Simulation summary

We ran optB88-vdW on rhombohedral KNbO3 [R3m] (at 6 GPa) and found that its theoretical smallest valence-to-conduction band gap at the same k-point is 2.818 eV.
When TaNbMoP₃ [P6̄, no. 174] is calculated with PET-OMAD-S (machine-learned potential), the compression modulus is 196 GPa.
When AgCuSn₂ [P3̄m1, no. 164] is calculated with PBE, the volume per atom is 22 Å^3/atom.
We ran GFN1-xTB (tight binding) on B20 cobalt monosilicide [P2₁3, no. 198] (3 GPa) and found that its volume per atom is 11 Å^3/atom.
We ran rev-vdW-DF2 on AlBN₂ [Cm, no. 8] ((001)-plane biaxial strain: +1%) and found that its G_VRH is 95.95 GPa, its Young's modulus E in the Hill approximation is 248.3 GPa, its E_strain is 2.791 meV per atom, its mean in-plane normal stress in the tension-positive convention is 4.948 GPa and its Poisson's ratio (Hill) is 0.294.
We ran r²SCAN on perovskite potassium vanadium trifluoride [Pm3̄m, no. 221] (remark: not the ground state) and found that its largest atomic spin magnetic moment is 2.694 μ_B.
We ran PBEsol on Al₂Ir [P4/mmm, no. 123] and found that its volume per atom is 17 Å^3/atom.
When ScTlSe₂ [R3̄m, no. 166] is calculated with PBEsol, the volume per atom is 25 Å^3/atom.
We ran rev-vdW-DF2 on β′-AgCd (+2.4% strain along the [111] axis, no transverse cell relaxation) and found that its electronic density of states near the Fermi level (within about 0.2 eV) is 0.253 states/eV per atom and its mean Fermi speed is 15.54 10⁵ m/s.
When hcp cadmium ((101̄0)-plane biaxial strain: -0.75%) is calculated with PBE (remark: doubtful), the electronic density of states near the Fermi level (within about 0.2 eV) is 0.267 states/eV per atom and the E_strain is 0.632 meV per atom.
We ran AM05 on WRe [Pm-3m] and found that its theoretical bandgap energy is 0.0 eV.
When shandite-type Ni3Pb2Se2 [R-3m] is calculated with PBEsol, the frequency of the lowest Γ-point optical mode (negative values denote imaginary frequencies) is 61.84 cm^-1.
We ran LDA on CaScSiH [P6̄m2, no. 187] and found that its volume per atom is 18 Å^3/atom.
When ordered Mg₀.₅Zn₀.₅O [P6̄m2, no. 187] ((0001)-plane biaxial strain: +2%) is calculated with GLLB-SC, the theoretical bandgap energy is 2.8 eV. In experiments on Mg0.5Zn0.5O (alloy, P63mc), the band gap is 4.5 eV (film).
We ran PET-OMAD-S (machine-learned potential) on Al2AsP [P3m1] and found that its G_VRH is 38.03 GPa, its Young's modulus E in the Hill approximation is 97.43 GPa, its elastic tensor component C11 is 130.0 GPa, its elastic tensor component C12 is 54.71 GPa, its elastic tensor component C13 is 37.30 GPa and its elastic tensor component C33 is 148.6 GPa.
When BeH2 [P42/mnm] is calculated with PET-OMAD-S (machine-learned potential) (remark: without LO-TO splitting), the highest phonon wavenumber at q = 0 (without LO–TO splitting) is 1705 cm^-1.
When K₂SrC₂O₆ [R3̄m, no. 166] is calculated with PBEsol, the electron effective mass is 0.68 m_e.
We ran PBEsol on AlCu3 [Pmmm] and found that its electronic density of states near the Fermi level (within about 0.2 eV) is 0.284 states/eV per atom, its mean Fermi speed is 10.12 10⁵ m/s, its unscreened plasma energy averaged over polarisation directions is 8.501 eV and its direction-averaged resistivity scaling figure of merit (ρ0λ) is 7.440 10⁻¹⁶ Ω m².
When K₂HCl [P4/mmm, no. 123] is calculated with PBEsol, the G_VRH is 10.47 GPa, the Young's modulus E in the Hill approximation is 26.23 GPa, the highest Γ-point phonon frequency of the simulation cell is 469.5 cm^-1, the enthalpy of mixing ΔH_mix from the Fm3̄m end members KCl and KH is 32.34 meV per atom, the Poisson's ratio (Hill) is 0.253 and the longitudinal sound velocity vl (polycrystalline) is 4.270 km/s.
We ran PBEsol on NbSi2 [P6422] (on the lattice of CrSi2) and found that its theoretical bandgap energy is 0.0 eV. In experiments on unstrained NbSi2 (phase not stated), the band gap is 0 eV (metallic, no gap).
We ran optB88-vdW on SrGa₂ (strontium digallide) [P6/mmm, no. 191] and found that its electronic density of states near the Fermi level (within about 0.2 eV) is 0.435 states/eV per atom and its mean Fermi speed is 5.315 10⁵ m/s.
When TiMo₃ [Cmmm, no. 65] is calculated with PBEsol (remark: without LO-TO splitting), the highest phonon wavenumber at q = 0 (without LO–TO splitting) is 258 cm^-1.
We ran r²SCAN on WVN₂ [P6̄m2, no. 187] and found that its E_f is -0.8 eV/atom.
When MgAu [P4/nmm, no. 129] is calculated with r²SCAN, the bulk resistivity × MFP, basal plane is 9.113 10⁻¹⁶ Ω m² and the ρ0λ along c is 11.22 10⁻¹⁶ Ω m².
We ran PET-OMat-S (machine-learned potential) on RuIrCuAg [P4mm, no. 99] and found that its E_f is 0.2 eV/atom.
When Al [Fm-3m] (-2% uniaxial strain along [001]) is calculated with PBEsol, the electronic density of states near the Fermi level (within about 0.2 eV) is 0.403 states/eV per atom, the mean Fermi speed is 14.33 10⁵ m/s, the unscreened plasma energy averaged over polarisation directions is 12.42 eV, the ωp (basal plane) is 12.49 eV, the Drude plasma frequency for light polarized along c is 12.27 eV and the direction-averaged resistivity scaling figure of merit (ρ0λ) is 5.072 10⁻¹⁶ Ω m². As measured, unstrained Al (Fm-3m) has a plasma energy of 15.1 eV (Drude plasma energy), a plasma energy of 14.98 eV, a plasma energy of 14.9 eV and a product of resistivity and mean free path of 7.6 10⁻¹⁶ Ω m² (single crystal, by Fuchs' model, residual resistivity against thickness).
When NbTa₂CN₂ [P6̄m2, no. 187] is calculated with PBEsol, the elastic tensor component C33 is 839.4 GPa, the elastic tensor component C44 is 194.2 GPa, the unscreened plasma energy averaged over polarisation directions is 3.963 eV, the ωp (basal plane) is 4.621 eV, the Drude plasma frequency for light polarized along c is 2.101 eV and the direction-averaged resistivity scaling figure of merit (ρ0λ) is 13.77 10⁻¹⁶ Ω m².
When Ag (silver) (strained +1.5% in shear between [110] and [001]) is calculated with PBEsol, the mean Fermi speed is 14.12 10⁵ m/s, the unscreened plasma energy averaged over polarisation directions is 9.203 eV, the direction-averaged resistivity scaling figure of merit (ρ0λ) is 8.351 10⁻¹⁶ Ω m² and the τ is 0.407 GPa. When unstrained Ag (Fm-3m) is measured, the plasma energy is 9.2 eV (Drude plasma energy).
We ran PBE on CuAu-ordered Ga₀.₅Al₀.₅N (+2.4% biaxial strain in (001), no Poisson relaxation) and found that its electron effective mass is 0.23 m_e.
We ran PET-MAD-S 1.6 (machine-learned potential) on RuMg [P-6m2] and found that its frequency of the lowest Γ-point optical mode (negative values denote imaginary frequencies) is 149.0 cm^-1.
We ran PBEsol on Heusler HfPd2Al [Fm-3m] (at 16 GPa) and found that its compression modulus is 245 GPa.
We ran LAK on rock-salt scandium antimonide [Fm3̄m, no. 225] and found that its electronic density of states near the Fermi level (within about 0.4 eV) is 0.165 states/eV per atom.